TaZr2Mn (Immm) by HSE06 → bulk modulus 141 GPa
Zn2HgCd3Te6 (#8), (100) biaxial strain, ε_∥ = +3%, ε_⊥ = 0 by HSE06 → mean distance to the nearest neighbour 2.789 Å, shortest distance from Cd to its first shell of neighbours 2.869 Å, longest distance from Cd to its first shell of neighbours 2.902 Å
ordered SnS1.75Se0.25 (#160) by PBEsol → lowest optical phonon at the zone centre (negative if imaginary) 55.06 cm⁻¹
ZrMoSi2 (Pmm2) by PBEsol (remark: without LO-TO splitting) → highest zone-center phonon 402 cm⁻¹
TlRhTiMg (#216) by PBEsol → electron effective mass 1.24 electron masses
Rh4TiScGe4 (#65) by TM (remark: doubtful: it includes the strain energy of another functional's geometry) → formation energy -0.65 eV per atom
ordered In0.25Al0.75As (#6) by PET-OMAD-S (machine-learned potential) → bulk modulus 63 GPa
ZrNi5 (Cmmm), +1.6% uniaxial strain along [010] by PBEsol → density of states within about 0.2 eV of the Fermi level 1.029 states/eV per atom, energy relative to the unstrained cell 1.371 meV/atom, uniaxial stress, positive in tension 2.113 GPa
ordered MgTe0.75Se0.25 (#215) by PBEsol → transverse speed of sound in a polycrystal 1.828 km/s, elastic Debye temperature 194.0 K
LiAgSc2Te4 (I-4) by r2SCAN (remark: without LO-TO splitting) → highest zone-center phonon 278 cm⁻¹
TiRuPtCu (Pmmm) by SCAN+rVV10 → formation energy -0.62 eV per atom
In3Al2P5 (I-4m2) by MS-PBEl → volume 23.9 Å³ per atom
Y3SbTe2 (#164) by HSE06 → density of states within about 0.2 eV of the Fermi level 0.401 states/eV per atom
L12 Fe3Ge, biaxial ε_∥ = -1.6%, (001) plane by PBEsol → magnetic moment 1.55 μB per atom; vs observed: unstrained Fe3Ge (cubic L1_2 (ε1), Pm-3m): saturation moment per atom = 1.65 μB (0 K)
V2O5 (P-1), +2% uniaxial strain along [100] by PET-OMat-S+D3(BJ) (machine-learned potential) (remark: without LO-TO splitting) → highest zone-center phonon 988 cm⁻¹; vs observed: unstrained V2O5 (Pmmn): highest zone-centre phonon = 992 cm⁻¹ (Raman spectroscopy)
Y2ScAl6 (P6/mmm) by PBEsol → formation energy -0.50 eV per atom